HSEsol gives chalcopyrite GaCuSe$_2$ a calculated VBM–CBM gap of 1.26 eV. In experiments on it, the band gap is 1.68 eV (chalcopyrite, 300 K).

revPBE predicts that Cs₂ZnS₂ (Ibam) has a calculated VBM–CBM gap of 2.69 eV.

HSE06@PBE predicts that Cd$_2$MgSeTe$_2$ (Cm, monoclinic) (+1.5% uniaxial strain along [010]) has a calculated VBM–CBM gap of 1.86 eV.

DFT-PBEsol gives InAl3N4 (P3m1) a calculated VBM–CBM gap of 1.38 eV.

HSE06@PBE gives HgCd$_4$Se$_5$ (Imm2, orthorhombic) a calculated VBM–CBM gap of 1.03 eV.

DFT (r2SCAN) predicts that ZnSe (on the lattice of MnSe) has a calculated VBM–CBM gap of 1.32 eV. When unstrained ZnSe (F-43m) is measured, the band gap is 2.8 eV (0 K).

HSE06@PBE predicts that Ga6TeS2Se3 (P321) (-3.6% biaxial strain in the (0001) plane) has a calculated VBM–CBM gap of 2.13 eV.

HSE06@PBE predicts that Cs2BaPbCl6 (P4/mmm) (at 4 GPa) has a calculated VBM–CBM gap of 3.08 eV.

GW (G₀W₀@PBE) gives ScLiF$_4$ (R-3m, rhombohedral) a calculated VBM–CBM gap of 10.37 eV.

revPBE predicts that Co$_4$NbTa (P-6m2, hexagonal) (spins ferromagnetic) has a calculated VBM–CBM gap of 0.00 eV.

rVV10 predicts that Sb$_2$Se$_2$Te (R-3m, rhombohedral) (remark: doubtful: the gap is so narrow that the bands may be crossed or inverted) has a calculated VBM–CBM gap of 0.14 eV.

HSEsol gives an atomically thin sheet of ScTeCl (+2% biaxial strain in its plane) a calculated VBM–CBM gap of 1.87 eV.

WC gives BaSb$_2$ (P2$_1$/m, monoclinic) (+3% biaxial strain in the (001) plane) a calculated VBM–CBM gap of 0.00 eV.

HSEsol gives rutile TiO$_2$ (-1.2% biaxial strain in the (110) plane) a calculated VBM–CBM gap of 3.25 eV. Experiment gives unstrained TiO2 (rutile, P42/mnm) a band gap of 3.0 eV (bulk).

PBEsol+SOC gives an atomically thin sheet of NbInS$_3$ a calculated VBM–CBM gap of 0.00 eV.

GW (G₀W₀@PBE) predicts that NaNbO3 (Amm2) has a calculated VBM–CBM gap of 3.42 eV. Experimentally, NaNbO3 (Pbcm) has an optical gap of 3.5 eV (at an unstated temperature, by electron energy-loss spectroscopy, on a polycrystal).

HSE06@PBE predicts that Al$_5$YN$_6$ (P3m1, trigonal) (+1.5% biaxial strain in the (11-20) plane) has a calculated VBM–CBM gap of 3.65 eV.

DFT-PBE gives NaLaTi2O6 (Fm-3m) (at 12 GPa) a calculated VBM–CBM gap of 1.91 eV.

WC predicts that Cd$_3$Hg$_2$S$_4$Se (R3m, rhombohedral) has a calculated VBM–CBM gap of 0.00 eV.

DFT-PBE predicts that HfSi$_2$O$_6$ (C222, orthorhombic) (at 3 GPa) has a calculated VBM–CBM gap of 5.07 eV.

PBE+D3(BJ) predicts that Al8N5P3 (P3m1) has a calculated VBM–CBM gap of 0.00 eV.

GW (G₀W₀@PBE) gives HfGeO$_4$ (I-4m2, tetragonal) a calculated VBM–CBM gap of 5.22 eV.

r2SCANh predicts that Ga$_3$In$_3$P$_4$Sb$_2$ (Cm, monoclinic) has a calculated VBM–CBM gap of 1.07 eV.

AM05 gives Zr$_2$BiKO$_6$ (Pmm2, orthorhombic) a calculated VBM–CBM gap of 3.23 eV.

hybrid DFT (HSE06) gives Al$_2$ScLaO$_6$ (P-3m1, trigonal) a calculated VBM–CBM gap of 5.08 eV.

PBE+D3(BJ) gives In$_4$TeSe$_2$S (P3m1, trigonal) a calculated VBM–CBM gap of 0.16 eV.

DFT (r2SCAN) predicts that In2CeAs2 (P-3m1) (on the lattice of Li2CeAs2) has a calculated VBM–CBM gap of 0.00 eV.

PBEsol+D3(BJ)+SOC predicts that Al$_2$PAs (P-4m2, tetragonal) has a calculated VBM–CBM gap of 1.01 eV.

DFT-PBE gives an atomically thin sheet of NbTaPdS$_6$ (+6% uniaxial strain along a shortest lattice vector) a calculated VBM–CBM gap of 0.00 eV.

DFT (LDA) predicts that GaAl4As5 (R3m) (+0.5% biaxial strain in the (11-20) plane) has a calculated VBM–CBM gap of 1.09 eV.

PBE+D3(BJ) predicts that ZnPbI$_4$ (P3m1, trigonal) (+2.4% biaxial strain in the (0001) plane, other dimensions held) has a calculated VBM–CBM gap of 1.49 eV.

DFT-PBE gives a sheet of ZrS2 (-0.75% uniaxial strain along a shortest lattice vector) a calculated VBM–CBM gap of 1.12 eV.